Computed values

We ran optB88-vdW on SnNiCu2 (space group Fm-3m) and found that its energy of formation is 0.07 eV/atom. As measured, SnNiCu2 (alloy, Fm-3m) has a formation enthalpy of -56.39 kJ/mol (298 K, tin solution drop calorimetry). We ran r²SCAN-L on pyrite-type ZnS2 and found that its energy of formation is -0.48 eV/atom. We ran r²SCAN+rVV10 on GaCr2C (space group P6_3/mmc) and found that its energy of formation is -0.12 eV/atom. When ZnB12O14(OH)10 (space group P21/c) is calculated with PBEsol, the energy of formation is -2.02 eV/atom. When CdDyCsSe3 (space group Cmcm) is calculated with PBEsol, the energy of formation is -1.36 eV/atom. When AuLa (space group Pnma) is calculated with HSE06+D3, the energy of formation is -0.80 eV/atom. When NiSc (space group Pm-3m) is calculated with vdW-DF2, the energy of formation is -0.61 eV/atom. When it is measured, the formation enthalpy is -89.3 kJ/mol (give or take 0.024, by direct synthesis calorimetry). When FeK2Ge3Se8 (space group P2_1) is calculated with PBEsol, the energy of formation is -0.49 eV/atom.